Relaxed structures from a DFT study of H on Sb's site in AlSb (F-43m)

They can include metastable forms and reference structures, such as a clean host or a free molecule. Learned potentials proposed many of the starting structures, and made any amorphous part.

A periodic cell (Al27HSb26), relaxed in r2SCAN+rVV10 with forces of up to 0.13 eV/Å left:
54
Lattice="9.2372 0 -9.2372 0 9.2372 -9.2372 9.2372 9.2372 0" pbc="T T T"
Al 15.352 15.384 -18.402
Al 11.758 11.664 -18.271
Sb 13.634 13.621 -17.058
Sb 17.077 17.136 -17.057
H 11.937 10.544 -16.446
Al 9.247 6.287 -15.462
Al 15.356 12.362 -15.439
Sb 16.939 13.934 -13.969
Sb 13.866 16.897 -13.972
Sb 10.829 7.805 -13.925
Sb 7.593 10.751 -13.778
Sb 13.969 10.813 -13.762
Sb 10.813 13.873 -13.8
Al 18.441 12.398 -12.39
Al 15.406 15.413 -12.381
Al 12.275 6.16 -12.295
Al 9.272 9.254 -12.323
Al 12.343 12.296 -12.272
Al 9.225 15.431 -12.246
Sb 7.724 7.684 -10.824
Sb 13.846 7.681 -10.756
Sb 10.77 10.789 -10.752
Sb 16.951 10.839 -10.821
Sb 13.854 13.92 -10.795
Sb 10.787 17.021 -10.768
Sb 10.804 4.499 -10.726
Sb 4.498 10.699 -10.703
Sb 7.668 13.871 -10.732
Al 9.583 0.492 -9.258
Al 9.272 6.135 -9.295
Al 6.189 9.211 -9.267
Al 15.35 12.306 -9.289
Al 3.072 6.208 -9.248
Al 12.301 9.223 -9.231
Al 9.228 12.329 -9.213
Sb 7.657 4.634 -7.76
Sb 4.655 7.698 -7.696
Sb 10.751 7.684 -7.703
Sb 7.68 10.778 -7.702
Sb 13.826 10.799 -7.714
Sb 10.772 13.905 -7.71
Al 12.319 6.084 -6.244
Al 9.231 9.245 -6.166
Al 15.408 9.238 -6.241
Al 3.25 9.379 -6.17
Al 12.285 12.335 -6.171
Al 6.146 6.154 -6.118
Al 8.943 3.337 -5.882
Sb 4.582 4.62 -4.6
Sb 7.713 7.689 -4.61
Sb 10.763 10.789 -4.631
Al 12.342 9.19 -3.171
Al 6.036 3.107 -2.955
Al 6.204 9.202 -3.018

A periodic cell (Al27HSb26), relaxed in r2SCAN+rVV10:
54
Lattice="9.2372 0 -9.2372 0 9.2372 -9.2372 9.2372 9.2372 0" pbc="T T T"
Al 12.035 12.011 -18.421
Al 15.414 15.423 -18.422
H 10.512 10.638 -18.309
Sb 13.742 13.735 -17.008
Sb 17.083 17.096 -16.996
Al 9.279 6.261 -15.396
Al 6.244 9.275 -15.393
Al 11.998 9.704 -15.367
Al 15.365 12.354 -15.39
Al 12.356 15.349 -15.386
Al 9.651 12 -15.299
Sb 16.93 13.938 -13.915
Sb 13.931 16.92 -13.907
Sb 10.784 7.785 -13.801
Sb 7.764 10.749 -13.765
Sb 13.841 10.845 -13.802
Sb 10.842 13.845 -13.779
Al 6.186 6.18 -12.287
Al 12.317 6.153 -12.275
Al 6.143 12.335 -12.255
Al 9.23 9.199 -12.168
Al 12.387 12.374 -12.176
Sb 16.865 10.822 -10.89
Sb 10.799 16.902 -10.854
Sb 10.736 4.549 -10.751
Sb 13.851 7.689 -10.736
Sb 4.568 10.696 -10.745
Sb 10.805 10.794 -10.705
Sb 7.693 13.854 -10.717
Sb 13.925 13.93 -10.657
Sb 7.69 7.647 -10.647
Al 6.236 3.097 -9.179
Al 3.09 6.24 -9.181
Al 6.125 9.218 -9.158
Al 12.333 9.238 -9.178
Al 9.252 12.323 -9.179
Al 9.245 6.077 -9.148
Sb 10.795 7.672 -7.661
Sb 7.685 10.789 -7.663
Sb 13.893 10.792 -7.671
Sb 10.789 13.898 -7.672
Sb 4.461 7.874 -7.572
Sb 7.878 4.437 -7.542
Al 3.083 3.084 -6.155
Al 6.135 6.142 -6.164
Al 9.235 9.225 -6.157
Sb 4.612 4.611 -4.589
Sb 7.678 7.683 -4.633
Sb 10.776 10.775 -4.634
Al 12.343 9.191 -3.16
Al 9.201 12.351 -3.16
Al 9.191 6.125 -3.089
Al 6.102 9.201 -3.111
Al 0.124 0.179 -0.241

A periodic cell (Al27HSb26, charge -2), relaxed in r2SCAN+rVV10 with forces of up to 0.23 eV/Å left:
54
Lattice="9.2372 0 -9.2372 0 9.2372 -9.2372 9.2372 9.2372 0" pbc="T T T"
H 9.94 10.283 -17.531
Sb 13.907 13.954 -16.933
Sb 16.916 16.973 -16.887
Al 10.677 11.51 -16.299
Al 15.375 12.358 -15.368
Al 9.243 6.204 -15.348
Al 6.161 9.285 -15.289
Al 12.073 9.486 -15.332
Al 12.318 15.395 -15.332
Sb 10.737 13.619 -14.107
Sb 7.816 10.838 -13.936
Sb 10.75 7.744 -13.775
Sb 13.871 10.798 -13.811
Sb 16.909 13.912 -13.82
Sb 13.812 16.984 -13.789
Al 9.272 15.247 -12.466
Al 9.239 3.131 -12.299
Al 6.12 6.204 -12.254
Al 9.129 9.257 -12.265
Al 6.149 12.23 -12.326
Al 12.31 12.386 -12.319
Sb 10.758 4.723 -10.789
Sb 13.876 7.731 -10.768
Sb 10.773 10.792 -10.774
Sb 16.899 10.832 -10.791
Sb 7.696 13.834 -10.817
Sb 10.695 16.895 -10.808
Sb 7.611 7.749 -10.673
Sb 13.834 13.888 -10.713
Sb 4.46 10.876 -10.633
Al 18.376 9.242 -9.271
Al 6.219 15.434 -9.254
Al 6.211 3.176 -9.162
Al 3.055 6.223 -9.197
Al 9.154 6.154 -9.187
Al 6.032 9.286 -9.162
Al 12.319 9.27 -9.216
Al 9.232 12.325 -9.229
Al 12.101 3.248 -9.02
Sb 10.785 7.7 -7.691
Sb 7.674 10.803 -7.672
Sb 13.879 10.797 -7.677
Sb 10.755 13.879 -7.671
Sb 7.938 4.426 -7.564
Sb 4.494 7.791 -7.576
Al 6.201 6.085 -6.247
Al 9.232 9.234 -6.159
Al 3.079 3.089 -6.147
Sb 4.641 4.619 -4.614
Sb 7.694 7.659 -4.645
Sb 10.752 10.798 -4.606
Al 3.104 6.194 -3.092
Al 6.183 9.246 -3.092
Al 3.034 0.04 -3.002

A periodic cell (Al27HSb26, charge -3, atomic moments summing to 0.3 μB), relaxed in r2SCAN+rVV10 with forces of up to 0.26 eV/Å left:
54
Lattice="9.2372 0 -9.2372 0 9.2372 -9.2372 9.2372 9.2372 0" pbc="T T T"
Al 9.559 9.635 -18.374
Al 15.321 15.307 -18.315
Al 11.104 11.618 -17.512
Sb 13.516 13.581 -17.126
Sb 17.046 17.06 -17.093
H 11.629 10.188 -16.426
Al 9.22 6.246 -15.457
Al 6.26 9.255 -15.467
Al 15.296 12.405 -15.498
Al 12.352 15.332 -15.462
Sb 7.836 10.861 -14.006
Sb 13.889 16.954 -13.975
Sb 16.927 13.88 -13.947
Sb 10.839 7.669 -13.847
Sb 13.883 10.824 -13.836
Sb 10.73 13.945 -13.842
Al 9.266 9.274 -12.4
Al 12.291 12.375 -12.352
Al 15.409 15.433 -12.395
Al 9.235 3.173 -12.31
Al 3.201 9.274 -12.344
Al 15.39 9.273 -12.267
Al 6.213 12.248 -12.334
Al 12.263 6.062 -12.183
Al 9.25 15.478 -12.243
Sb 7.721 7.737 -10.853
Sb 10.787 10.797 -10.793
Sb 16.957 10.816 -10.784
Sb 7.667 13.897 -10.768
Sb 13.862 13.907 -10.816
Sb 10.809 17.064 -10.78
Sb 13.872 7.665 -10.74
Sb 4.563 10.884 -10.743
Sb 10.824 4.439 -10.567
Al 6.153 9.298 -9.357
Al 6.181 3.137 -9.264
Al 3.08 6.225 -9.277
Al 9.227 6.161 -9.311
Al 9.229 12.346 -9.255
Al 12.322 9.24 -9.238
Sb 7.671 4.703 -7.686
Sb 4.669 7.735 -7.735
Sb 10.756 7.705 -7.708
Sb 7.677 10.801 -7.721
Sb 13.875 10.815 -7.717
Sb 10.792 13.897 -7.721
Al 9.462 3.147 -6.405
Al 3.091 3.114 -6.157
Al 9.244 9.286 -6.165
Al 6.138 6.202 -6.132
Al 3.169 9.238 -6.136
Sb 4.63 4.629 -4.571
Sb 7.697 7.75 -4.598
Sb 10.79 10.813 -4.606
